Simulation summary

Sn₂Au (Pnnm); r2SCAN meta-GGA; unit-cell edge length a 5.448 Å; b-axis length 6.973 Å; c lattice constant 4.001 Å; calculated density 9.492 g cm⁻³; mean nearest-neighbor separation 2.735 Å; shortest bond length from Au to its first coordination sphere 2.735 Å [expt.: Sn2Au (ε, orthorhombic, Pbca): density = 10.07 g/cm³]
OsTaLiSi (F4̄3m); r2SCAN meta-GGA; unit-cell edge length a 6.045 Å; calculated density 12.21 g cm⁻³; mean nearest-neighbor separation 2.618 Å
Sr2PbO4-type SnCd₂O₄; r2SCAN meta-GGA; unit-cell edge length a 5.587 Å; b-axis length 9.934 Å; c lattice constant 3.200 Å; calculated density 7.621 g cm⁻³; mean nearest-neighbor separation 2.129 Å; shortest bond length from O to its first coordination sphere 2.052 Å [expt.: a = 5.546, b = 9.888, c = 3.193 Å (diffraction, on the paper's own axes)]
Al2NP (R3m); r2SCAN meta-GGA; unit-cell edge length a 3.458 Å; c lattice constant 17.36 Å; calculated density 2.742 g cm⁻³; mean nearest-neighbor separation 2.025 Å; shortest bond length from P to its first coordination sphere 2.244 Å; first-shell P bond distance (max.) 2.337 Å
Pt₂In₂Hf (C2/m); DFT (PBEsol); unit-cell edge length a 7.881 Å; b-axis length 4.551 Å; c lattice constant 5.531 Å; calculated density 13.36 g cm⁻³; mean nearest-neighbor separation 2.734 Å; average distance between Hf and its 4 nearest neighbours 2.758 Å
GeC (P6̄m2), -2% biaxial strain in the (0001) plane; r2SCAN meta-GGA; unit-cell edge length a 3.156 Å; c lattice constant 10.86 Å; calculated density 6.002 g cm⁻³; mean nearest-neighbor separation 1.867 Å; shortest bond length from C to its first coordination sphere 1.604 Å; first-shell C bond distance (max.) 1.968 Å
chalcopyrite InAgSe₂, -1.5% uniaxial strain along [110]; HSE06 hybrid DFT; unit-cell edge length a 6.121 Å; c lattice constant 12.02 Å; calculated density 5.614 g cm⁻³; mean nearest-neighbor separation 2.618 Å; shortest bond length from Se to its first coordination sphere 2.602 Å; first-shell Se bond distance (max.) 2.669 Å [expt.: unstrained InAgSe2 (chalcopyrite, I-42d): a = 6.102, c = 11.69 Å (298 K), density = 5.8 g/cm³]
3R-NbS₂ (R3m), +1% biaxial strain in the (0001) plane; r2SCAN+D3(BJ); unit-cell edge length a 3.365 Å; c lattice constant 18.13 Å; calculated density 4.399 g cm⁻³; mean nearest-neighbor separation 2.480 Å; shortest bond length from Nb to its first coordination sphere 2.479 Å; first-shell Nb bond distance (max.) 2.483 Å [expt.: unstrained NbS2 (rhombohedral, R3m): a = 3.33, c = 17.891 Å, density = 4.4 g/cm³ (298 K)]